DFT results

DFT-PBEsol run on Co₂InSb (C2/m, No. 12) finished: lattice constant a = 12.20 Å, lattice constant b = 4.142 Å, lattice constant c = 5.104 Å, density = 9.227 g/cm³, mean distance to the nearest neighbour = 2.526 Å, β of the conventional cell = 98.30 °
PBEsol+D3(BJ) run on BaMgC2O6 (R-3m) finished: volume = 11.9 Å³/atom; vs observed: volume = 12.21 Å³/atom (diffraction)
AM05 run on NiAs-type BaO (P6₃/mmc, No. 194), ε_[11̄00] = -2.4%, uniaxial (remark: doubtful) finished: hole mass (harmonic mean over directions) = 0.890 m_e
r2SCAN+rVV10 run on BiGe₂SbTe₅ (R3m, No. 160) (remark: doubtful: it includes the strain energy of another functional's geometry) finished: energy of formation = -0.11 eV/atom
rev-vdW-DF2 run on Ge₂SbScTe₅ (P3m1, No. 156), ε_[11̄00] = +1.6%, uniaxial finished: energy relative to the unstrained cell = 1.288 meV/atom, uniaxial stress, positive in tension = 0.858 GPa
DFT (LDA) run on Au₂O₄SnSr (P3̄m1, No. 164), ε_biax = +2.4% in the (101̄0) plane finished: lattice constant c = 12.48 Å, density = 8.272 g/cm³, mean distance to the nearest neighbour = 2.049 Å, shortest distance from Sr to its first shell of neighbours = 2.418 Å, longest distance from Sr to its first shell of neighbours = 2.424 Å, strain normal to the (10-10) plane = -3.587 %
PBE+D3(BJ) run on PtS₄Sn (C2/m, No. 12), ε_biax = -1% in the (100) plane finished: mean electron mass = 0.41 m_e
PBE+D3(BJ) run on CuF₂K (P4/mmm, No. 123) finished: energy of formation = -1.61 eV/atom